First-principles data

crystal; symmetry; method; remark; energy of formation [eV per atom]; experiment
ScPtZn2; Fm-3m; r²SCAN; -; -0.7; -
AlIn3NAs3; No. 8; r²SCAN; -; -0.2; -
Al3MgSr; No. 119; r²SCAN; -; -0.2; -
Na2CdGeSe3S; Cm; LDA; doubtful: it includes the strain energy of another functional's geometry; -0.7; -
Lu2BrClI4; No. 6; rVV10; -; -1.8; -
NiC2N2SeS; No. 8; r²SCAN; doubtful: it includes the strain energy of another functional's geometry; 0.1; -
AgPtRhNb; No. 119; r2SCAN+SOC; -; -0.4; -
Ni5Si; No. 65; MACE-MPA-0 (machine-learned potential); -; -0.3; -
Cu2AuZn5; No. 139; r2SCAN+SOC; -; -0.1; -
CaBaLi2As2; No. 164; vdW-DF3-opt2; -; -1.1; -
Zn2AuHf; No. 225; HSE06; -; -0.2; -
Sn2Cu2Ni; No. 187; SOGGA; -; -0.2; -
Ga5P4As; R3m; SevenNet-0 (machine-learned potential); -; -0.4; -
ZnAgKSeS; No. 2; PBEsol; doubtful: it relaxed to a cell whose proportions differ from the given one's by over 8%; -0.7; -
Zn3Ni3Pt3ZrHf2; No. 44; PET-OMat-S (machine-learned potential); -; -0.7; -
Ga3As2Sb; No. 156; LDA; doubtful: it includes the strain energy of another functional's geometry; -0.2; -
MnCrCaP2; No. 119; MACE-MPA-0 (machine-learned potential); doubtful: it relaxed to a cell whose proportions differ from the given one's by over 8%; -0.8; -
Ru3Sb; No. 194; SevenNet-0 (machine-learned potential); -; 0.2; -
Nb2TiSi2C5; No. 156; MS-PBEl; -; 0.0; -
InSbSe2; No. 123; MS-B86bl; doubtful; -0.2; -
CsRbO2; C2221; LDA; doubtful: it includes the strain energy of another functional's geometry; -1.3; -
Cu3Ir; No. 187; mBEEF; -; 0.1; -
Pt2B; No. 58; r²SCAN; -; -0.3; -
Mn2DyGeSi; No. 107; PBEsol; -; -0.6; -
Ti2S4Br3Cl; No. 1; SevenNet-0+D3(BJ) (machine-learned potential); -; -1.2; -
Al2GaInP4; No. 111; PET-OMat-S+D3(BJ) (machine-learned potential); -; -0.4; -
1T-MoTe2; -; rVV10; -; 0.0; MoTe2 (P21/m): formation enthalpy -84 kJ/mol (powder, 298.15 K, quoted from O'Hare and Hope)
VAg2CdS4; No. 82; r²SCAN; -; -0.6; -
In2GaP2Bi; Cm; HSE06; doubtful: it includes the strain energy of another functional's geometry; -0.2; -
InAuYLi; No. 216; PBEsol; -; -0.7; -
GaIn2BAs4; No. 25; MS1; doubtful: the cell isn't fully relaxed; -0.1; -
In4Pt; No. 221; SOGGA; -; 0.0; -